DFT results

Crystal	Symmetry	System	experimental value	Functional	Remark	Result
Cs2Na3LiAs2 (cesium sodium lithium arsenide)	Pm, monoclinic	-	-	DFT (r2SCAN)	-	electron band mass 0.16 m₀
chalcopyrite CGSe	-	-1.6% uniaxial strain along [100]	unstrained CuGaSe2 (I-42d): volume 21.76 Å³/atom (293 K, diffraction)	DFT (r2SCAN)	-	volume per atom 21.7 Å^3/atom
Ba2Sb (barium antimonide)	I4/mmm, tetragonal	-	-	hybrid DFT (HSE06)	-	volume per atom 43.4 Å^3/atom
intermetallic BaIn2Ga2	I4/mmm, tetragonal	at 4 GPa	-	hybrid DFT (HSE06)	-	calculated band gap E_g 0.00 eV
Hf3Si (hafnium silicide)	Pm-3m, cubic	on the lattice of Ti3Si	-	HSEsol	-	mean density of states in a window of roughly ±0.2 eV centred on E_F 0.677 states/eV per atom; average band velocity magnitude at E_F 4.537 10⁵ m/s
TaMoSi (tantalum molybdenum silicide)	Fmmm, orthorhombic	-	-	DFT (r2SCAN)	-	theoretical density 11.10 g/cm3; average nearest-neighbor distance 2.561 Å; a-axis length 5.012 Å; b 8.463 Å; length of lattice vector c 8.606 Å; mean bond length between the Mo site and its 15 nearest neighbours 2.964 Å
intermetallic Pd2LiCd5	Cmmm, orthorhombic	-	-	vdW-DF3-opt1	-	mean density of states in a window of roughly ±0.2 eV centred on E_F 0.332 states/eV per atom
wolframite indium orthotantalate	P2/c, monoclinic	-0.5% uniaxial strain along [010]	unstrained InTaO4 (P2/c): volume 11.98 Å³/atom (diffraction)	PET-MAD-S 1.6 (machine-learned potential)	-	volume per atom 12.0 Å^3/atom
Al3BN2P2	Pm, monoclinic	-	-	DFT (PBEsol)	-	lowest zone-center optical phonon frequency (negative if imaginary) 112.7 1/cm
intermetallic HfTi2Os3Al6	Imm2, orthorhombic	-	-	hybrid DFT (HSE06)	-	calculated E_g (direct) 0.581 eV
Mg2Ga3AlO8 (magnesium gallium aluminum oxide)	R3m, rhombohedral	-2.25% biaxial strain in the (0001) plane	-	DFT (r2SCAN)	-	a-axis length 5.712 Å; length of lattice vector c 14.47 Å; theoretical density 5.026 g/cm3; average nearest-neighbor distance 1.882 Å; distance from oxygen to the closest atom in its first coordination shell 1.801 Å; longest center-to-vertex distance in the O coordination polyhedron 2.054 Å
MgZn4Te5 (magnesium zinc telluride)	I-4, tetragonal	-	-	DFT (PBEsol)	-	electron band mass 0.10 m₀
AlBNAs	R3m, rhombohedral	-3% biaxial strain in the (11-20) plane	-	PBEsol on HSE06 bands+SOC	-	one-third of the trace of the electron mobility tensor at 300 K 451.9 cm²/(V s); average electron mobility in the strained plane at 300 K 414.5 cm²/(V s); electron mobility μ_e normal to the strain plane at 300 K 526.6 cm²/(V s)
Ti4SiC2Sb	P-6m2, hexagonal	-	-	SevenNet-l3i5 (machine-learned potential)	-	volume per atom 14.0 Å^3/atom
Fe6InSi (iron indium silicide)	P4/mmm, tetragonal	-	-	DFT (PBEsol)	-	polycrystalline transverse sound velocity 2.837 km s⁻¹; Debye temperature from elastic wave velocities 417.1 K
Na2CuPS4	I-4, tetragonal	-	-	DFT (PBEsol)	-	Hill shear modulus 9.78 GPa; Young's modulus E in the Hill approximation 26.91 GPa; Poisson's ratio ν_H in the Hill approximation 0.375; polycrystalline longitudinal sound velocity 4.239 km s⁻¹; polycrystalline transverse sound velocity 1.893 km s⁻¹; Debye temperature from elastic wave velocities 232.6 K
Cs3RbTe2	P-4m2	-1.5% biaxial strain in the (001) plane	-	r2SCAN+D3(BJ)	without LO-TO splitting	maximum zone-center phonon frequency (no LO-TO splitting) 85 1/cm
Cu4Zn2Si2Se7S	Pm	-	-	DFT (PBEsol)	-	calculated band gap E_g 0.57 eV
wurtzite cadmium monosulfide	-	-2% uniaxial strain along [0001]	unstrained CdS (P63mc): static permittivity 9.02 (single crystal, 300 K, component for shear acoustic mode)	DFT (PBEsol)	doubtful	static relative permittivity 9.5
La2InGe (lanthanum indium germanide)	Amm2, orthorhombic	-	-	DFT (PBEsol)	-	Poisson's ratio ν_H in the Hill approximation 0.296; polycrystalline longitudinal sound velocity 3.745 km s⁻¹; polycrystalline transverse sound velocity 2.014 km s⁻¹; Debye temperature from elastic wave velocities 218.7 K
Rh2NiSb (rhodium nickel antimonide)	I4/mmm, tetragonal	-	-	HISS	-	magnetic moment 0.42 μB per atom
TaMoB2 (tantalum molybdenum boride)	Amm2, orthorhombic	-	-	hybrid DFT (HSE06)	-	enthalpy of formation -0.76 eV/atom
indium monophosphide	P6_3/mmc, hexagonal	-	InP (F-43m): volume 25.27 Å³/atom (diffraction)	vdW-DF3-opt2	-	volume per atom 21.2 Å^3/atom
Rb2Ag2TiSe4 (rubidium silver titanium selenide)	C222, orthorhombic	-	-	rVV10	doubtful	reciprocal of the direction-averaged inverse hole effective mass 0.748 m₀
YAlN2 (yttrium aluminum nitride)	P3m1, trigonal	+3% uniaxial strain along [1-100]	-	DFT (PBEsol)	-	calculated E_g (direct) 2.150 eV
rock-salt lead monosulfide	-	-	highest zone-centre phonon 65 cm⁻¹ (at 300 K)	hybrid DFT (HSE06)	without LO-TO splitting	maximum zone-center phonon frequency (no LO-TO splitting) 36 1/cm
Hf3PbO8 (hafnium lead oxide)	Immm, orthorhombic	-3% biaxial strain in the (001) plane	-	DFT (r2SCAN)	-	strain energy per atom 41.51 meV per atom; avg. in-plane stress (+ = tension) -18.30 GPa
Na4SeS	P4/mmm	-	-	N12	-	volume per atom 24.1 Å^3/atom
potassium calcium bromide	Cmcm, orthorhombic	-0.75% biaxial strain in the (001) plane	-	hybrid DFT (HSE06)	-	calculated E_g (direct) 5.670 eV; strain energy per atom 0.406 meV per atom; avg. in-plane stress (+ = tension) -0.267 GPa
CsAlSi (cesium aluminum silicide)	P-6m2, hexagonal	-	-	PET-OMAD-S (machine-learned potential)	-	enthalpy of formation 0.02 eV/atom
NiCuIn	Imma	-	-	DFT-LDA	-	calculated band gap E_g 0.00 eV
intermetallic AuPd4In	P3m1, trigonal	-	-	DFT (r2SCAN)	-	bulk resistivity × MFP, c direction 19.56 10⁻¹⁶ Ω m²